At the AM05 level, the rubidium cesium niobium oxide Rb2CsNbO4 (I-42m) shows an electron effective mass of 0.55 electron masses. At the HSE06+D3 level, C16H11N3 (P-1) (under an applied pressure of 4 GPa) (remark: doubtful) shows an electron effective mass of 3.61 electron masses. At the DFT-r2SCAN level, strontium indate (SrIn2O4) (Ama2) shows an electron effective mass of 0.33 electron masses. According to rVV10, the zirconium molybdenum selenide ZrMo2Se8 (P-3m1) (remark: doubtful: the gap is so narrow that the bands may be inverted) has an electron effective mass of 0.62 electron masses. According to rVV10, C9H14F6N2O4 (P21) (remark: doubtful) has an electron effective mass of 8.45 electron masses. According to DFT-r2SCAN, the rubidium protactinium fluoride RbPaF6 (Cmme) (under an applied pressure of 5 GPa) (remark: doubtful) has an electron effective mass of 6.34 electron masses. At the SCAN level, C6H14N8NiO2 (P21/c) shows an electron effective mass of 1.61 electron masses. At the AM05 level, B4SbAsP2 (Pm) (sheared by +4.5% between the [010] and [001] axes) (remark: doubtful: the gap is so narrow that the bands may be inverted) shows an electron effective mass of 0.31 electron masses. At the DFT-PBEsol level, B-tantalum pentoxide (C2/c) ((100)-plane biaxial strain: -1%) shows an electron effective mass of 2.28 electron masses. According to DFT-r2SCAN, the barium indium oxide BaIn4O7 (Pmmn) has an electron effective mass of 0.28 electron masses. At the DFT-PBEsol level, TlCaO6I (P312) shows an electron effective mass of 0.40 electron masses. According to GLLB-SC, Tl2SCl4Br2 (I4/mmm) has an electron effective mass of 0.66 electron masses. At the optB88-vdW level, C5H8S3 (C2/c) shows an electron effective mass of 2.06 electron masses. At the mTASK level, Cd5OS4 (I-4m2) shows an electron effective mass of 0.22 electron masses. At the DFT (LDA) level, NbTlOBr4 (C2) ((010) in-plane biaxial strain of +1.6%, no out-of-plane cell relaxation) shows an electron effective mass of 0.75 electron masses. At the r2SCAN+D3(BJ)-ATM+SOC level, C4H20B4F2N2O6 (P-1) (under an applied pressure of 3 GPa) shows an electron effective mass of 2.58 electron masses. At the DFT-PBEsol level, ordered Sc0.4In0.4Al0.2N (R-3m) (R-3m-ordered, unlike-pair fraction 25%) shows an electron effective mass of 0.60 electron masses. According to HSE06+D3, urea (CH4N2O) has an electron effective mass of 0.78 electron masses. According to mTASK, BSe (Fmm2) (remark: doubtful) has an electron effective mass of 0.37 electron masses. At the r2SCAN+rVV10 level, mercuric bromide (HgBr2) (Cmc21) shows an electron effective mass of 0.39 electron masses. According to DFT-HSE06, FeBaSO6 (P312) has an electron effective mass of 1.81 electron masses. According to WC, 15R-zinc sulfide (R3m) has an electron effective mass of 0.18 electron masses. Experiment gives ZnS (phase not stated) an electron mass of 0.28 m_e (at Γ). According to DFT (LDA), ordered In0.4Al0.6P (R3m) ((0001)-plane biaxial strain: -1%) has an electron effective mass of 0.34 electron masses. At the DFT-r2SCAN level, the barium aluminum hafnium oxide BaAl2HfO6 (R32) shows an electron effective mass of 0.60 electron masses. At the mTASK level, Ca4Al2Ge2AsP (Pm) shows an electron effective mass of 0.29 electron masses. According to DFT-PBEsol, ordered Ba0.5Sr0.5GaCl5 (Imm2) has an electron effective mass of 0.59 electron masses. According to HSE06+D3(BJ), ordered Mo0.25W0.75S1.75Te0.25 (P3m1) has an electron effective mass of 0.39 electron masses. At the rev-vdW-DF2 level, GaBN2 (Aem2) shows an electron effective mass of 0.54 electron masses. According to DFT-HSE06, Fe2As2N3Br3 (P1) (remark: doubtful) has an electron effective mass of 0.46 electron masses. According to PBEsol+D3(BJ), bismuth oxyselenide (Bi2O2Se) (I4/mmm) (ε_[100] = -0.75%, uniaxial) (remark: doubtful: the result may have an error that comes from the set-up or the analysis) has an electron effective mass of 0.16 electron masses. Experimentally, unstrained Bi2O2Se (I4/mmm) has an electron mass of 0.37 m_e (along c). According to rVV10, C10H14MgN4O8 (P-1) (under an applied pressure of 1 GPa) (remark: doubtful) has an electron effective mass of 2.70 electron masses. At the DFT-PBEsol level, the zinc cadmium selenide Zn2CdSe3 (Cmc21) shows an electron effective mass of 0.08 electron masses.